Crystal & Space group & System & Functional & Remark & Result & experiment \\
\hline
Te2SeSO8 & Cm & - & hybrid DFT (HSE06) & - & ΔH$_{f}$ -0.89 eV atom⁻¹ & - \\
cubic perovskite CsMgCl$_{3}$ & Pm-3m & P = 1 GPa & rSCAN & - & theoretical E$_{gap}$ 5.05 eV & CsMgCl3 (P63/mmc) at ambient pressure: band gap 8.5 eV \\
Cs2KAlCl6 & Fm-3m & - & optB88-vdW & - & volume 29.6 A^3/atom & - \\
CdScSe$_{2}$ & R-3m & - & DFT (PBEsol) & - & volume 22.0 A^3/atom & - \\
NaLaRuH$_{6}$ & F-43m & - & PET-OMAD-S (machine-learned potential) & - & isotropic shear modulus μ (Hill approximation) 26.01 GPa; modulus of elasticity (Hill average) 67.49 GPa; elastic stiffness constant C$_{11}$ 93.68 GPa; elastic stiffness constant C$_{12}$ 36.42 GPa; elastic stiffness constant C$_{44}$ 24.40 GPa; Voigt-Reuss-Hill Poisson ratio ν$_{VRH}$ 0.297 & - \\
Ge$_{3}$S$_{3}$Se$_{2}$Te & P3m1 & - & hybrid DFT (HSE06) & - & electronic density of states near the Fermi level (within about 0.2 eV) 0.228 states/eV per atom & - \\
SbLaO$_{3}$ & R3m & - & HISS & - & largest normal-mode wavenumber at the simulation cell's Brillouin-zone center 746.4 1/cm & - \\
BiSeI & P63mc & - & DFT-LDA & - & theoretical E$_{gap}$ 1.44 eV & BiSeI (Pnma): band gap 1.29 eV (powder, diffuse reflectance) \\
Sn$_{2}$SiC & P3m1 & - & DFT (PBEsol) & - & volume 21.1 A^3/atom & - \\
Al4S4TeSe & Imm2 & - & DFT (PBEsol) & - & ΔH$_{f}$ -0.92 eV atom⁻¹ & - \\
AuSnBi & F-43m & - & DFT-LDA & - & ΔH$_{f}$ -0.09 eV atom⁻¹ & - \\
GeSi$_{13}$ & R3m & - & GFN1-xTB (tight binding) & - & electron effective mass 0.34 m0 & - \\
MgAs$_{2}$O$_{6}$ & P-31m & - & DFT (r2SCAN) & without LO-TO splitting & highest-frequency Γ mode without LO–TO splitting 757 1/cm & - \\
BeBr$_{2}$ & Ibam & - & r2SCAN+D3(BJ) & - & volume 26.4 A^3/atom & volume 26.77 Å³/atom (diffraction) \\
AgLaO$_{2}$ & P6$_{3}$/mmc & - & r2SCANh & - & theoretical E$_{gap}$ 2.47 eV & - \\
LuCo$_{2}$Ge$_{2}$ & I4/mmm & uniaxial strain ∥ [001]: +3% & HISS & - & theoretical E$_{gap}$ 0.00 eV & - \\